- hexagonal VCrIr3Co3 intermetallic (P-6m2): LAK (remark: doubtful: the cells may be in different spin or electronic states, so their differences needn't come from the stated change) net spin moment 0.94 μB/atom
- tetragonal CoPt8 intermetallic (I4/mmm), (001) plane strained biaxially by +1.5%: PBEsol+SOC net spin moment 0.43 μB/atom
- tetragonal VCuPd2 intermetallic (I-4m2): PBEsol+SOC net spin moment 0.29 μB/atom
- Mn3Al (Fm-3m): WC (remark: not the ground state) net spin moment 1.50 μB/atom
- AlCo3Pt2 (P2/m), on the lattice of FeCo3Pt2: PBEsol net spin moment 0.67 μB/atom
- orthorhombic cobalt cadmium boride (Co3Cd2B2) (Cmmm): r2SCAN net spin moment 0.57 μB/atom
- rhombohedral Hf2CrMn3 intermetallic (R-3m): r2SCAN (remark: doubtful) net spin moment 0.58 μB/atom
- tetragonal PdNi2Al intermetallic (P4/mmm), uniaxial [001] strain of -1%: r2SCAN net spin moment 0.21 μB/atom
- hexagonal aluminum cobalt germanide (AlCo3Ge2) (P6/mmm), using the SnCo3Ge2 cell parameters: LDA net spin moment 0.00 μB/atom
- MoCo2 (Immm): r2SCAN net spin moment 0.79 μB/atom
- LaFe2Ge (R-3m): HSE06 net spin moment 1.21 μB/atom
- trigonal HfS4Se2V2 (P-3m1): LDA (VWN) net spin moment 0.22 μB/atom
- rhombohedral lead rhenium fluoride (PbReF6) (R-3): PBEsol net spin moment 0.38 μB/atom
- orthorhombic CrHf4N4TiZr2 (Imm2): r2SCAN net spin moment 0.17 μB/atom
- Ta2VMnCo2 (C2/m): PBEsol+SOC net spin moment 0.23 μB/atom
- trigonal hafnium vanadium selenide (HfV4Se10) (P-3m1): HSE06 net spin moment 0.27 μB/atom
- L10 MnPd, uniaxial [001] strain of +1%: rSCAN net spin moment 0.00 μB/atom
- Cu3Au-type Pt3V: optB86b-vdW+SOC net spin moment 0.32 μB/atom [expt.: saturation moment per atom = 0.0253 μB (Cu3Au type, atomically ordered)]
- cubic lithium barium titanium oxide (LiBa2TiO6) (Fm-3m): PBEsol (remark: doubtful: two programs disagree under PBEsol) net spin moment 0.30 μB/atom
- cubic iron zinc carbide (Fe3ZnC) (Pm-3m): LDA net spin moment 0.82 μB/atom
- VSe2 (Pnma), on the lattice of HfSe2: r2SCAN net spin moment 0.71 μB/atom
- orthorhombic manganese osmium silicide (Mn2OsSi) (Pmmm), (100) plane strained biaxially by +2.4%: r2SCAN (remark: doubtful: the run may have ended in a false, metastable or unconverged electronic or spin state) net spin moment 1.65 μB/atom
- SrHfCoAs2 (I-4m2): vdW-DF2 net spin moment 0.20 μB/atom
- tetragonal Mn2CoGa intermetallic (P4mm), using the Mn2CoAl cell parameters: SCAN net spin moment 1.95 μB/atom [expt.: unstrained Mn2CoGa (F-43m): saturation moment per atom = 0.5125 μB (polycrystal, 5 K, SQUID VSM magnetisation)]
- orthorhombic MgMn2Se2Te (Imm2): TM (remark: not the ground state) net spin moment 1.67 μB/atom
- tetragonal NbCoGa2 intermetallic (P4/mmm), -3% axial strain along [100] at fixed cross-section: PBEsol net spin moment 0.06 μB/atom
- tetragonal VAu intermetallic (P4/nmm), under 16 GPa: rSCAN net spin moment 0.44 μB/atom
- monoclinic CoNi3Fe2 intermetallic (P2/m): vdW-DF net spin moment 1.46 μB/atom
- tetragonal Fe2Co3Ni intermetallic (P4mm): BLYP net spin moment 1.73 μB/atom
- Ni2In (Fd-3m), on the lattice of Cu2In: r2SCAN net spin moment 0.20 μB/atom
- orthorhombic lithium iron fluoride (LiFeF4) (Cmmm): rSCAN net spin moment 0.00 μB/atom
- L12 FePt3 (Pm-3m): vdW-DF-cx (remark: not the ground state) net spin moment 1.06 μB/atom [expt.: FePt3 (disordered, Fm-3m): saturation moment per atom = 1 μB (disordered by plastic deformation, 24.9 at.% Fe)]